With rVV10, we obtain for trigonal ordered Hf0.5Ti0.5SeTe (P-3m1, #164) a formation energy from the elements of -0.88 eV/atom. Calculations on rhombohedral Mg3In2O6 (R3m, #160) with PBEsol yield a formation energy from the elements of -2.14 eV/atom. Calculations on BaNb2O6 (C2/m) with AM05 yield a formation energy from the elements of -2.90 eV/atom. With r²SCAN, we obtain for rhombohedral LaScO3 (R3c, #161) a formation energy from the elements of -3.82 eV/atom. With PBEsol, we obtain for rhombohedral ordered Sr0.5Ba0.5Se0.5Te0.5 (R3m, #160) a formation energy from the elements of -1.89 eV/atom. With LDA, we obtain for rhombohedral Hg2Pb5S4Se3 (R3m, #160) (remark: doubtful: it includes the strain energy of another functional's geometry) a formation energy from the elements of -0.45 eV/atom. Calculations on monoclinic CoC2N2SeS (Cm, #8) with rVV10 (remark: doubtful) yield a formation energy from the elements of 0.15 eV/atom. Calculations on trigonal BaLaAu2Zn2 (P-3m1, #164) with r²SCAN yield a formation energy from the elements of -0.66 eV/atom. Calculations on KBaAs (F-43m) with PBEsol+D3(BJ) yield a formation energy from the elements of -0.77 eV/atom. Calculations on Au4Cd2Sn3BiSb2 (I-42m) with r2SCAN+SOC yield a formation energy from the elements of -0.06 eV/atom. With HSE06, we obtain for trigonal Ir2CoAl3 (P-3m1, #164) (remark: doubtful: it includes the strain energy of another functional's geometry) a formation energy from the elements of -0.93 eV/atom. With MACE-MPA-0 (machine-learned potential), we obtain for ScPtGa (P63/mmc) a formation energy from the elements of -1.04 eV/atom. With r²SCAN, we obtain for orthorhombic ZrTi2O (Imma, #74) (remark: doubtful: the cells may differ in a second way, such as a distortion that only some of them made, so their differences needn't come from the stated change) a formation energy from the elements of -1.56 eV/atom. Calculations on orthorhombic ordered Sn0.25Si0.25Ge0.5 (Pmm2, #25) with r²SCAN yield a formation energy from the elements of 0.09 eV/atom. With r2SCAN+rVV10, we obtain for tetragonal Co2CrTe4 (P-42m, #111) (remark: not the ground state; doubtful) a formation energy from the elements of 0.07 eV/atom. Calculations on hexagonal BaAuSn (P-6m2, #187) with r²SCAN yield a formation energy from the elements of -0.78 eV/atom. With r²SCAN, we obtain for orthorhombic NiGe2 (Pnnm, #58) a formation energy from the elements of -0.07 eV/atom. With r²SCAN, we obtain for tetragonal Au2CaSiTe4 (I-42m, #121) a formation energy from the elements of -0.42 eV/atom. Calculations on tetragonal Ta2V (I4/mmm, #139) with HSE06 (remark: doubtful: it includes the strain energy of another functional's geometry) yield a formation energy from the elements of 0.01 eV/atom. Calculations on ZnInGaSnN4 (Pm) with PBEsol yield a formation energy from the elements of -0.11 eV/atom. Experiment gives Pt3Al (P4/mbm) a formation enthalpy of -280 kJ/mol (quoted from the de Boer 1988 and Pretorius 1991 compilations). With r²SCAN, we obtain for Pt3Al (P-6m2) a formation energy from the elements of -0.52 eV/atom. With HSE06, we obtain for BaLaO (P4/nmm) a formation energy from the elements of -1.91 eV/atom. Calculations on Zr2Ta2C3Si (Imm2) with BEEF-vdW (remark: doubtful: it includes the strain energy of another functional's geometry) yield a formation energy from the elements of -0.41 eV/atom. Calculations on Al7P5As2 (R3m) with SevenNet-l3i5+D3(BJ) (machine-learned potential) yield a formation energy from the elements of -0.55 eV/atom. Calculations on Ti2Ir (I4/mcm) with PET-MAD-S 1.6 (machine-learned potential) yield a formation energy from the elements of -0.65 eV/atom. With LDA, we obtain for tetragonal CuAg2Sn (I4/mmm, #139) a formation energy from the elements of 0.05 eV/atom. In the lab, LiTaO3 (hexagonal, R3c) shows a formation enthalpy of -1419.2 kJ/mol (298 K). With HSE06, we obtain for ilmenite-type LiTaO3 (R-3) (remark: doubtful: it includes the strain energy of another functional's geometry) a formation energy from the elements of -2.78 eV/atom. Calculations on tetragonal K2AlF5 (P4/mmm, #123) with SG4 yield a formation energy from the elements of -3.17 eV/atom. Calculations on rhombohedral Ac2SH4 (R-3m, #166) with HSE06 (remark: doubtful: it includes the strain energy of another functional's geometry) yield a formation energy from the elements of -1.14 eV/atom. With LAK, we obtain for trigonal Ca2AsH (P-3m1, #164) a formation energy from the elements of -0.69 eV/atom. Calculations on AgHg2GaO4 (I-42m) with SevenNet-0 (machine-learned potential) yield a formation energy from the elements of -0.71 eV/atom. Calculations on rhombohedral ordered GaP0.6Sb0.4 (R3m, #160) with mBEEF yield a formation energy from the elements of -0.27 eV/atom.